We ran evGW@r2SCAN on Mg₃STe₂ in Imm2, no. 44 and found that its theoretical minimum vertical band gap is 4.067 eV.

When Co₅CuAl₄ in P4/mmm, no. 123 is calculated with PET-OMat-S (machine-learned potential) (remark: without LO-TO splitting), the highest-frequency Γ mode without LO–TO splitting is 396 cm^-1.

We ran r2SCAN meta-GGA on Bi₆O₈S in R-3, no. 148 and found that its energy at which optical absorption first reaches 10 per micrometre is 3.006 eV, its reflectance R at λ = 589 nm is 22.45 %, its RI at 589 nm is 2.801, its k (589 nm) is 0.000, its RI at 193 nm is 1.845 and its k (193 nm) is 1.555.

We ran HSE06 hybrid DFT on Lu₂Pt₅Si₂ in P4/mmm, no. 123 (remark: without LO-TO splitting) and found that its highest-frequency Γ mode without LO–TO splitting is 479 cm^-1.

When Ni₄AgSe₈ in F-43m, no. 216 (uniaxial strain ∥ [111]: +0.8%) is calculated with DFT-LDA, the DOS within ~0.4 eV of EF is 0.622 states/eV per atom.

We ran r2SCAN meta-GGA on Hf₂MnIr₂NiAl₂ in P-4m2, no. 115 and found that its DOS within ~0.2 eV of EF is 0.439 states/eV per atom, its G_Hill is 86.20 GPa, its Hill-averaged Young's modulus is 226.9 GPa, its single-crystal elastic constant C11 is 337.5 GPa, its single-crystal elastic constant C12 is 117.7 GPa and its single-crystal elastic constant C13 is 164.3 GPa.

We ran r2SCAN meta-GGA on TaNbInC in P-3m1, no. 164 and found that its compression modulus is 176 GPa.

We ran DFT (PBEsol) on Sn2Cr3Se8 in C2/m and found that its unit-cell parameter a is 13.49 Å, its unit-cell parameter b is 7.409 Å, its unit-cell parameter c is 6.262 Å, its mass density is 5.742 g/cm3, its average nearest-neighbor distance is 2.521 Å and its angle between the a and c axes of the conventional cell is 108.6 deg.

We ran PET-OMat-S (machine-learned potential) on TiMoN in I4₁md, no. 109 (uniaxial strain ∥ [110]: +1%) and found that its V/N is 12 Å³ per atom.

We ran r2SCAN meta-GGA on Mg₂Sc₂Pt₃ in R-3m, no. 166 ((0001) biaxial strain, ε∥ = +3%, ε⊥ = 0) and found that its theoretical energy band gap is 0.0 eV.

When WO2 in C2/c is calculated with DFT (PBEsol), the DOS within ~0.2 eV of EF is 0.342 states/eV per atom.

We ran HSE06+D3(BJ) on Y2OS2 in P4/nmm (on the lattice of Bi2OS2) and found that its single-crystal elastic constant C33 is 121.2 GPa, its single-crystal elastic constant C44 is 2.46 GPa and its polycrystalline Poisson's ratio ν (Hill average) is 0.368.

We ran v2-sregTM on Pt5S3Se6Te in P3m1 (+0.75% biaxial strain in the (0001) plane) and found that its DOS within ~0.4 eV of EF is 0.266 states/eV per atom.

We ran r2SCAN meta-GGA on GaAlN2 in Cm and found that its formation enthalpy is -1.2 eV/atom.

When MnFe4Co2Pd in I4/mmm is calculated with r2SCAN meta-GGA, the V/N is 12 Å³ per atom.

When CaCo₇O₁₂ in Im-3, no. 204 is calculated with HSE06 hybrid DFT (remark: not the ground state), the theoretical energy band gap is 0.0 eV.

When ordered Ti₀.₅Zr₀.₅O₂ in C2/m, no. 12 (uniaxial strain ∥ [001]: +3%) is calculated with r2SCAN meta-GGA, the V/N is 13 Å³ per atom.

We ran DFT (PBEsol) on LiTaSe₃ in R3c, no. 161 and found that its mass density is 6.608 g/cm3, its average nearest-neighbor distance is 2.487 Å, its unit-cell parameter a is 6.526 Å, its unit-cell parameter c is 17.37 Å and its average Se-site bond length (4 nearest neighbors) is 2.619 Å.

When ordered Sn₀.₁₂₅Ge₀.₁₂₅Si₀.₇₅ in I-4, no. 82 ((100) biaxial strain, ε = -1.2%) is calculated with TASK, the orientationally averaged effective hole mass (harmonic average) is 0.186 m_0.

When Ti₂TaAl in P4/mmm, no. 123 is calculated with HSE06 hybrid DFT, the formation enthalpy is -0.2 eV/atom.

We ran LAK on alpha-Sn in Fd-3m and found that its V/N is 38 Å³ per atom. Experimentally, it has a volume of 34.19 Å³/atom (diffraction).

When LaCo in P63/mmc (-1% biaxial strain in the (0001) plane) is calculated with DFT (PBEsol), the unit-cell parameter a is 4.616 Å, the unit-cell parameter c is 4.600 Å, the mass density is 7.740 g/cm3, the average nearest-neighbor distance is 2.601 Å, the distance from cobalt to the closest atom in its first coordination shell is 2.300 Å and the maximum first-shell bond length around cobalt is 2.300 Å.

We ran SevenNet-0 (machine-learned potential) on SrCuH4 in I4/mcm and found that its V/N is 12 Å³ per atom.

When Sc₃SbO₃ in C2/m, no. 12 is calculated with DFT (PBEsol), the mass density is 4.825 g/cm3, the average nearest-neighbor distance is 2.189 Å, the unit-cell parameter a is 12.22 Å, the unit-cell parameter b is 3.482 Å, the unit-cell parameter c is 11.09 Å and the angle between the a and c axes of the conventional cell is 117.3 deg.